Simulation summary

ThUSb2N2 [P4/nmm] was studied in r2SCAN (remark: the magnetic order is undecided), where its maximum local magnetic moment equals 1.60 μ_B, its Js equals 0.17 T, its spin polarization ratio at the Fermi energy (absolute value) equals 4 % and its lowest energy among non-FM spin configurations, referenced to FM equals 3 meV per magnetic atom.

Fe2V4O13 [P4/m] was studied in PET-OMat, harmonic (on a structure that the potential relaxed and DFT didn't), where its frequency of the softest zone-centre optic mode with a machine-learning interatomic potential (negative when imaginary) equals 23 cm-1, its MLIP highest zone-center phonon frequency without the non-analytical correction equals 1025 cm-1, its lowest cell-doubling zone-boundary phonon frequency (MLIP, imaginary modes shown as negative) equals -28 cm-1, its wavenumber of the largest imaginary mode from a machine-learned force field (written as negative, 0 if absent) equals -28 cm-1 and its maximum phonon frequency (machine-learning potential) equals 1170 cm-1.

Within HSE06, CsAuS [Cmcm] is found to have a theoretical energy gap of 2.76 eV.

Within r2SCAN, CoMnO3 [Im-3] is found to have an E_f of -1.53 eV per atom.

KNaTeO3·3H2O [P31c] was studied in r2SCAN+rVV10, where its net magnetic moment μ equals 0.00 μB per atom.

Within PBE, Co2NiPtN [P4/mmm] is found to have a theoretical density of 11.62 g/cc, an energy above the convex hull of competing phases of 82 meV per atom, a cohesive energy of 5.11 eV per atom and a Fermi-level density of states of 1.15 per eV per atom.

NaGaTe2 [I4/mcm] was studied in HSE06, where its theoretical energy gap equals 0.92 eV.

CsNbSe3 [Cmc21] was studied in r2SCAN+rVV10, where its theoretical density equals 5.08 g/cc, its energy above the convex hull of competing phases equals -12 meV per atom and its cohesive energy equals 4.30 eV per atom.

In the lab, Li2O2 (P63/mmc) shows an optical gap of 3.0 eV (powder, 295 K, UV/Vis diffuse reflectance). Li2O2 [P-6m2] was studied in HSE06, where its theoretical energy gap equals 3.92 eV.

Mo6Cr2CN [Fm-3m] was studied in r2SCAN, where its theoretical density equals 8.47 g/cc, its energy above the convex hull of competing phases equals 336 meV per atom, its cohesive energy equals 5.19 eV per atom and its Fermi-level density of states equals 0.55 per eV per atom.

Within r2SCAN+rVV10, CsMg2Mn2As3 [P4mm] is found to have a maximum local magnetic moment of 4.06 μ_B, a Js of 0.00 T and a lowest energy among non-FM spin configurations, referenced to FM of -346 meV per magnetic atom.

When LiInTe2 (I-42d) is measured, the band gap is 1.5 eV (tetragonal, direct). Within HSE06 with spin-orbit coupling, chalcopyrite LiInTe2 is found to have a theoretical energy gap of 2.02 eV.

Within PBE, BaMgPd [Pnma] is found to have a B0 of 31 GPa.

CaZrSiO5 [P-1] was studied in r2SCAN, where its E_f equals -3.43 eV per atom.

Within PBE, FeRhGe [Pnma] is found to have a theoretical density of 9.43 g/cc, an energy above the convex hull of competing phases of 115 meV per atom, a cohesive energy of 5.03 eV per atom and a Fermi-level density of states of 0.80 per eV per atom.

Within PBE, PrFeB4 [Cmmm] (remark: 4f moments left out) is found to have a maximum local magnetic moment of 0.53 μ_B, a Js of 0.00 T, a spin polarization ratio at the Fermi energy (absolute value) of 0.0 % and a lowest energy among non-FM spin configurations, referenced to FM of -3 meV per magnetic atom.

LuAgSe2 [P-3m1] was studied in r2SCAN+rVV10, where its E_f equals -1.35 eV per atom.

When CoO (rock salt, Fm-3m) is measured, the density is 6.438 g/cm³ (299 K, X-ray density). Within r2SCAN+U+rVV10, CoO [P42/mnm] is found to have a theoretical density of 5.02 g/cc and an energy above the convex hull of competing phases of 70 meV per atom.

NbO2I [Pnma] was studied in r2SCAN+D4, where its theoretical density equals 5.34 g/cc and its energy above the convex hull of competing phases equals -18 meV per atom.

Within r2SCAN+rVV10, H3SiAsO6 [P63] is found to have an atomic volume of 8.2 Å³/atom.

BP3N6 [P21] was studied in r2SCAN, where its E_f equals -0.40 eV per atom.

Within r2SCAN+rVV10, Eu3Si2Se6 [C2/m] is found to have a maximum local magnetic moment of 6.86 μ_B, a Js of 0.75 T and a lowest energy among non-FM spin configurations, referenced to FM of 4 meV per magnetic atom.

Fe3VO6 [P1] was studied in r2SCAN+U, where its atomic volume equals 10.9 Å³/atom.

Rb3Mn2F9 [C2] was studied in r2SCAN+U+rVV10, where its theoretical density equals 4.24 g/cc and its energy above the convex hull of competing phases equals 33 meV per atom.